Calculated properties

r2SCAN gives Tl2PBi [I-42d] (remark: without LO-TO splitting) an ω_max(Γ) of 264 cm-1.

LDA gives Sn2GeSi2 [R-3m] (remark: without LO-TO splitting) an ω_max(Γ) of 404 cm-1.

HSE06 predicts that AgCaF6Y [P3] (remark: without LO-TO splitting) has an ω_max(Γ) of 410 cm-1.

As measured, C2N2 (Pbca) has a highest zone-centre phonon of 2340 cm⁻¹ (20 K, Raman spectroscopy). r²SCAN+D3(BJ) predicts that C2N2 [Pbca] (remark: without LO-TO splitting) has an ω_max(Γ) of 2398 cm-1.

MACE-MPA-0 (machine-learned potential) gives CuSi2 [Fm-3m] (remark: without LO-TO splitting) an ω_max(Γ) of 191 cm-1.

MACE-MPA-0 (machine-learned potential) predicts that Ga7N4P2Sb [R3m] (remark: without LO-TO splitting) has an ω_max(Γ) of 570 cm-1.

r2SCAN gives CdCu2HfSe2Te2 [Fmm2] (+0.5% isotropic strain within the (001) plane) (remark: without LO-TO splitting) an ω_max(Γ) of 227 cm-1.

MACE-MPA-0 (machine-learned potential) gives GaNSr [P4/nmm] (uniaxial [100] strain of -1%) (remark: without LO-TO splitting) an ω_max(Γ) of 615 cm-1.

PBEsol gives In4S3Sn [I4/mmm] (lattice parameters set to In4GeS3 values) (remark: without LO-TO splitting) an ω_max(Γ) of 224 cm-1.

PBEsol gives AuBa3Ca [Pm-3m] (remark: without LO-TO splitting) an ω_max(Γ) of 115 cm-1.

PBEsol gives HfNbPd4 [Pmmm] (remark: without LO-TO splitting) an ω_max(Γ) of 207 cm-1.

PBEsol predicts that Fe5W3 [P4/mmm] (pressurized to 3 GPa) (remark: without LO-TO splitting) has an ω_max(Γ) of 280 cm-1.